HSE06 hybrid DFT run on WMoTe4 (Cmm2), sheet, 3 layers finished: theoretical minimum vertical band gap = 1.453 eV, reciprocal of the direction-averaged inverse hole effective mass = 0.466 m_e
DFT (PBEsol) run on Ge2STe(010) surface (P21/m, No. 11), thickness t = 10.0 Å finished: theoretical minimum vertical band gap = 0.396 eV
r²SCAN+D3(BJ) run on GaSe (gallium selenide) (C2/m, No. 12), 2D form, 1 monolayer finished: theoretical minimum vertical band gap = 2.510 eV; vs expt.: bulk GaSe (ε, P-6m2): smallest direct gap 2.13 eV (single crystal, 4.2 K, magneto-optical absorption)
DFT (PBEsol) run on InYSe3(11-20) surface (R3c, No. 161), thickness t = 3.5 Å finished: theoretical minimum vertical band gap = 1.026 eV
HSE06 hybrid DFT run on ZnHg2STe2(100) surface (I-4m2, No. 119), thickness t = 10.9 Å finished: theoretical minimum vertical band gap = 1.269 eV
HSE06 hybrid DFT run on TlY2RbS4(11-20) surface (P-6m2, No. 187), thickness t = 10.0 Å finished: theoretical minimum vertical band gap = 3.021 eV
HSEsol+SOC run on SrTa2O6 (strontium metatantalate) (P-31m, No. 162), (11-20) surface plane, thickness t = 10.6 Å finished: theoretical minimum vertical band gap = 5.830 eV; vs expt.: bulk SrTa2O6 (orthorhombic, Pnma): band gap 4.4 eV
HSE06 hybrid DFT run on SnGeTe2 (Fdd2, No. 43) finished: theoretical minimum vertical band gap = 0.645 eV
HSE06 hybrid DFT run on KLi2LuSb2 (P-3m1) finished: theoretical minimum vertical band gap = 1.718 eV
r²SCAN+D3(BJ)-ATM run on HfGa2CdO6(11-20) surface (P-3m1, No. 164), thickness t = 5.1 Å finished: theoretical minimum vertical band gap = 2.645 eV
HSE06 hybrid DFT run on SrTcO3 (C2/m), (100) surface, 18.2 Å film finished: theoretical minimum vertical band gap = 1.527 eV
DFT-LDA run on Ti2ZrHf2S10 (C2/m, No. 12) finished: theoretical minimum vertical band gap = 0.426 eV
r2SCAN meta-GGA run on TiCsSeS2 (P-1, No. 2) finished: theoretical minimum vertical band gap = 1.196 eV
DFT-LDA run on GaHg2CsSe4(001) surface (I222, No. 23), thickness t = 13.7 Å finished: theoretical minimum vertical band gap = 1.434 eV
sX-LDA run on SrS3 (strontium trisulfide), (100) thin film, thickness ~13 Å, Se replacing the outermost S atoms finished: theoretical minimum vertical band gap = 1.894 eV
DFT (PBEsol) run on low-temperature orthorhombic NaCN (Pmmn), (001) surface, 4.9 Å film finished: theoretical minimum vertical band gap = 5.191 eV
HSE06 hybrid DFT run on double perovskite Ba2NaO6I(110) surface, thickness t = 5.9 Å finished: theoretical minimum vertical band gap = 3.954 eV
DFT (PBEsol) run on ZnKP(11-20) surface (P63/mmc, No. 194), thickness t = 4.0 Å finished: theoretical minimum vertical band gap = 1.422 eV
SOGGA run on SnCd4S5(100) surface (I4/mmm, No. 139), thickness t = 7.7 Å finished: theoretical minimum vertical band gap = 0.557 eV
HSE06+D3 run on Sn2TiZr2Se10 (C2/m, No. 12), 2D form, 1 monolayer finished: theoretical minimum vertical band gap = 1.168 eV
mBEEF run on Tl2HgSnTe4 (I-42m), (100) surface, 4.2 Å film finished: theoretical minimum vertical band gap = 1.023 eV
HSE06 hybrid DFT run on MgGeF4 (P1, No. 1), 2D form, 2-layer-thick film finished: theoretical minimum vertical band gap = 5.863 eV
HSE06 hybrid DFT run on HfInAgS3(110) surface (Cmcm, No. 63), thickness t = 3.5 Å finished: theoretical minimum vertical band gap = 0.803 eV
DFT-LDA run on Sr4O3F2 (C2/m, No. 12) finished: theoretical minimum vertical band gap = 3.283 eV
HSE06 hybrid DFT run on BiCuS2(11-20) surface (R-3m, No. 166), thickness t = 10.4 Å finished: theoretical minimum vertical band gap = 1.352 eV; vs expt.: bulk BiCuS2 (Pnma): band gap 1.65 eV
HSE06 hybrid DFT run on AlRbPH(11-20) surface (P63mc, No. 186), thickness t = 4.0 Å finished: theoretical minimum vertical band gap = 3.060 eV
DFT-LDA run on CdK2SbH(010) surface (P21/m, No. 11), thickness t = 9.6 Å finished: theoretical minimum vertical band gap = 1.351 eV
HISS run on MgZn3O4 (I4/mmm), (100) surface, 6.4 Å film finished: theoretical minimum vertical band gap = 4.321 eV; vs expt.: MgZn3O4 (alloy, P63mc): band gap 3.83 eV (film, optical absorption)
BEEF-vdW run on alpha-PbO2-type SnO2 (Pbcn), (110) surface, 11.0 Å film finished: theoretical minimum vertical band gap = 1.339 eV; vs expt.: SnO2 (Pbcn): band gap 3.74 eV (film, optical transmission)
DFT (PBEsol) run on double perovskite La2LiSbO6(010) surface, thickness t = 5.7 Å finished: theoretical minimum vertical band gap = 2.366 eV
HSE06 hybrid DFT run on Cd2RaAs2(11-20) surface (P-3m1, No. 164), thickness t = 6.8 Å finished: theoretical minimum vertical band gap = 0.743 eV
HSE06+D3(BJ) run on Mo2ZrSe4Te2 (Cm, No. 8), 2D form, 1 monolayer finished: theoretical minimum vertical band gap = 0.599 eV